Computed values

HSE06 hybrid DFT run on AlCu3In4Ni2 (space group Cm, #8) finished: electronic density of states near the Fermi level (within about 0.4 eV) = 0.248 states/eV per atom
HSE06 hybrid DFT run on tetragonal strontium titanate (space group I4/mcm, #140), Ru_{Sr}, 1 of 8 replaced (remark: doubtful) finished: calculated maximum bandgap in the neighbourhood of the Fermi energy = 2.219 eV; vs expt.: undoped SrTiO3 (perovskite, I4/mcm): band gap 3.26 eV (single crystal, 3 K, optical absorption)
HSEsol run on ordered In0.8Ga0.2P0.6As0.4(100) slab (space group Imm2, #44), 8.3 Å thick film finished: calculated Eg = 1.81 eV
r2SCAN meta-GGA run on ordered GaP0.25As0.375Sb0.375 (space group P3m1, #156), Sb_{i}[0], 48-atom host supercell (remark: doubtful: the cell, or its vacuum, may be too small for this result) finished: greatest distance moved by any host atom = 2.023 Å
DFT-LDA run on Ni6RhW(100) slab (space group I4/mmm, #139), 5.5 Å thick film (remark: doubtful: it includes the strain energy of another functional's geometry) finished: surface formation energy = 3.21 J/m2
BEEF-vdW run on CaNiO3 (space group R-3c, #167) finished: electronic density of states near the Fermi level (within about 0.2 eV) = 0.523 states/eV per atom
HSE12s run on Hf3Co2Au3 (space group P-62m), (10-10) surface, 6.0 Å film finished: electronic density of states near the Fermi level (within about 0.2 eV) = 0.478 states/eV per atom
DFT (PBEsol) run on ordered Ta0.5Nb0.5C (space group R3m, #160), O_{C} (site 2 of 8), 4.17% O substitution finished: electronic density of states near the Fermi level (within about 0.4 eV) = 0.329 states/eV per atom